First-principles data

We ran vdW-DF2 on Cd2In2O5(11-20) (R3m) (3.5-Å-thick slab) and found that its electron affinity is 5.39 eV.
We ran DFT-HSE06 on C3Hf4N(110) (P4/mmm) (6.9-Å-thick slab) (remark: doubtful) and found that its work function Φ is 3.24 eV.
We ran DFT-PBEsol on a substitutional antimony impurity at the platinum site in PtTe (P63/mmc) (site fraction 1/16) and found that its DOS within ~0.4 eV of E_F is 0.502 states/eV per atom.
When a substitutional titanium impurity at the hafnium site in B4HfY (P-3m1) (site fraction 1/9) is calculated with r2SCAN+SOC, the DOS within ~0.4 eV of E_F is 0.219 states/eV per atom.
We ran DFT-HSE06 on CoPd (P-6m2) (remark: doubtful: the run may have ended in a false, metastable or unconverged electronic or spin state) and found that its DOS within ~0.4 eV of E_F is 0.422 states/eV per atom, its spin polarisation in the vicinity of the Fermi level is -46.03 % and its maximum spin magnetic moment on a single atom is 2.373 Bohr magnetons. As measured, Co0.5Pd0.5 (alloy, Fm-3m) has an ordered moment of 1.97 μB (for Co, magnetic diffuse neutron scattering).
We ran rev-vdW-DF2 on the (10-10) surface of BaAu5 (P6/mmm) (16.0 Å film) and found that its work function Φ is 4.75 eV.
When a neutral vacant germanium site in a sheet of GeTe (germanium monotelluride) (36 atoms/cell) is calculated with DFT-r2SCAN (remark: doubtful), the work function Φ is 5.00 eV.
When a (100) film of AlCoNiRu (thickness t ≈ 7 Å) is calculated with HSE12s, the theoretical band gap E_g is 0.00 eV.
We ran HISS on Mo2O6V(001) (P42/mnm) (4.2-Å-thick slab) and found that its theoretical band gap E_g is 2.71 eV.
When Br6CsMnSc(11-20) (P312) (13.6-Å-thick slab) is calculated with HISS, the theoretical band gap E_g is 4.71 eV.
We ran DFT-r2SCAN on a substitutional platinum impurity at the gold site (site 1 of 3) in Au4InSi3Sr2 (P-4m2) (12.5% Pt-doped) and found that its a is 4.404 Å, its c is 10.76 Å, its doped-site bond distance d_avg, averaged over the 4 nearest neighbours is 2.461 Å and its atomic volume change ΔΩ/Ω_0 is -0.804 %.
We ran r2SCAN+rVV10 on a substitutional tin impurity at the titanium site (site 1 of 4) in CN4Ti8 (P-4m2) (site fraction 1/16) and found that its substitution energy is 5.27 eV.
We ran mBJ on a neutral interstitial copper atom in Ge4O9Sn (C2) (28 atoms/cell) and found that its net spin magnetic moment per cell is 1 Bohr magnetons and its maximum spin magnetic moment on a single atom is 0.185 Bohr magnetons.
We ran DFT-r2SCAN on Co7Si6Ti4 (Im-3m) and found that its a is 7.432 Å.
When a sheet of CuB2C8N8 (copper(II) tetracyanoborate) (C2/m) (1 monolayer) is calculated with HSEsol, the net magnetization is 0.05 Bohr magnetons per atom.
We ran DFT-PBEsol on AuPd8Zn2 (C2/m) (remark: without LO-TO splitting) and found that its highest optical phonon frequency at Γ is 220 cm^-1.